Calculations on rhombohedral Cs4SrH6 (space group No. 167) with r2SCAN+rVV10 shifted to the HSE06 gap yield a zero-frequency electronic refractive index of 1.71, a clamped-ion dielectric permittivity ε(∞) of 2.92, a refractive index at 589 nm of 1.76, a static electronic birefringence of 0.014, a 589 nm birefringence of 0.016 and an Abbe number of 18.

With r2SCAN shifted to the HSE06 gap, we obtain for tetragonal SrPbHg2F8 (space group No. 119) a zero-frequency electronic refractive index of 1.73, a clamped-ion dielectric permittivity ε(∞) of 2.99, a refractive index at 589 nm of 1.77, a static electronic birefringence of 0.001, a 589 nm birefringence of 0.002 and an Abbe number of 28.

With r2SCAN+U shifted to the HSE06 gap, we obtain for rhombohedral MgTiSn(PO4)3 (space group No. 161) a zero-frequency electronic refractive index of 1.67, a clamped-ion dielectric permittivity ε(∞) of 2.78, a refractive index at 589 nm of 1.69, a static electronic birefringence of 0.016, a 589 nm birefringence of 0.015 and a threshold energy for direct absorption of 1 per micrometer of 2.97 eV.

With r2SCAN+rVV10 shifted to the HSE06 gap, we obtain for triclinic C13H12O2 (space group No. 2) a zero-frequency electronic refractive index of 1.93, a clamped-ion dielectric permittivity ε(∞) of 3.73, a refractive index at 589 nm of 2.11, a static electronic birefringence of 0.770, a 589 nm birefringence of 1.120 and a threshold energy for direct absorption of 1 per micrometer of 2.71 eV.

Calculations on monoclinic SrFe3(P2O7)2 (space group No. 14) with r2SCAN+U shifted to the HSE06 gap yield a zero-frequency electronic refractive index of 1.70, a clamped-ion dielectric permittivity ε(∞) of 2.90, a refractive index at 589 nm of 1.72, a static electronic birefringence of 0.016, a 589 nm birefringence of 0.016 and an Abbe number of 59.

With r2SCAN shifted to the HSE06 gap, we obtain for monoclinic InGa2N3 (space group No. 9) a zero-frequency electronic refractive index of 2.38, a clamped-ion dielectric permittivity ε(∞) of 5.68, a refractive index at 589 nm of 2.65, a static electronic birefringence of 0.017, a 589 nm birefringence of 0.031 and a threshold energy for direct absorption of 1 per micrometer of 1.95 eV. When InGa2N3 (alloy, P63mc) is measured, the electronic permittivity is 5.48 (film, NIR-UV spectroscopic ellipsometry).

Calculations on CsSnI2Br perovskite (space group No. 123) with r2SCAN+rVV10 shifted to the HSE06 gap yield a zero-frequency electronic refractive index of 2.83, a clamped-ion dielectric permittivity ε(∞) of 8.03, a refractive index at 589 nm of 2.75, a static electronic birefringence of 0.506, a 589 nm birefringence of 0.052 and a threshold energy for direct absorption of 1 per micrometer of 0.54 eV.

With r2SCAN+rVV10 shifted to the HSE06 gap, we obtain for K3Sm2TbTe6 (space group C2/m) a zero-frequency electronic refractive index of 2.51, a clamped-ion dielectric permittivity ε(∞) of 6.29, a refractive index at 589 nm of 2.83, a static electronic birefringence of 0.182, a 589 nm birefringence of 0.336 and a threshold energy for direct absorption of 1 per micrometer of 2.76 eV.